Computed values

Cd2Si2AsP3 (C2, no. 5), on the lattice of Cd2Ge2AsP3 / HSE06 / average distance from each atom to its closest neighbor 2.388 angstrom / Si-site bond length averaged over the 4 nearest neighbours 2.323 angstrom
InAlP2 (P-4m2, no. 115), at 1 GPa / HSE06 / ΔV/V0 -1.217 %
PbSi3C3Sn (Pm, no. 6), -2% biaxial strain in the (001) plane / r2SCAN (remark: without LO-TO splitting) / highest phonon wavenumber at q = 0 (without LO–TO splitting) 892 cm-1
Zr4CdSiC2 (P-6m2, no. 187), on the lattice of Zr4InSiC2 / PBEsol / electrical resistivity at 300 K 50 uOhm cm
TiV2N (P4/nmm, no. 129) / SevenNet-l3i5 (machine-learned potential) (remark: without LO-TO splitting) / highest phonon wavenumber at q = 0 (without LO–TO splitting) 737 cm-1
SrPbO3 (R-3), on the lattice of BaPbO3 / HSE06 / calculated Eg^dir 2.687 eV [lab value: unstrained SrPbO3 (Pnma): band gap 1.76 eV (optical)]
TaSi4C5 (P3m1) / PBEsol / wavenumber of the lowest-lying optical phonon at the Brillouin zone centre (negative if imaginary) 57.79 cm-1
Rb3K3Hg3Te2Se (Imm2, no. 44) / PBEsol (remark: without LO-TO splitting) / highest phonon wavenumber at q = 0 (without LO–TO splitting) 115 cm-1